{"formula": "ordered MoS0.5Se1.5", "case": "2D sheet, -0.75% biaxial strain in its plane", "xc": "rSCAN", "remark": "doubtful", "E_vac − E_VBM [eV]": 5.88}
{"formula": "Ti3TaS8", "sg": "#164", "xc": "LDA", "D(E) averaged from about 0.4 eV below to about 0.4 eV above EF [states/eV per atom]": 0.303}
{"formula": "Cu2NF", "sg": "#115", "xc": "PBE", "V/N [Å^3/atom]": 12.1}
{"formula": "ordered Sn0.5Ge0.5Te", "sg": "#8", "case": "+2.25% biaxial strain in the (001) plane", "xc": "GW (G₀W₀@PBE)", "remark": "doubtful: the step to a band edge, which was taken from another method's bands, may not hold here", "computed Eg [eV]": 0.27}
{"formula": "V6Pb2SrO18", "sg": "#160", "xc": "PBE+U", "V/N [Å^3/atom]": 13.9}
{"formula": "TaPtTe4", "sg": "P2/m", "xc": "optB88-vdW", "enthalpy of formation [eV atom⁻¹]": -0.21}
{"formula": "FeOCl-type TiNBr", "case": "-1.5% uniaxial strain along [001]", "observed": "unstrained TiNBr (Pmmn): volume = 18.26 Å³/atom (diffraction)", "xc": "PBE+D3(BJ)", "V/N [Å^3/atom]": 17.9}
{"formula": "Zr2MoN3", "sg": "#164", "xc": "PET-MAD-S 1.6 (machine-learned potential)", "remark": "without LO-TO splitting", "highest optical phonon frequency at Γ [cm⁻¹]": 560}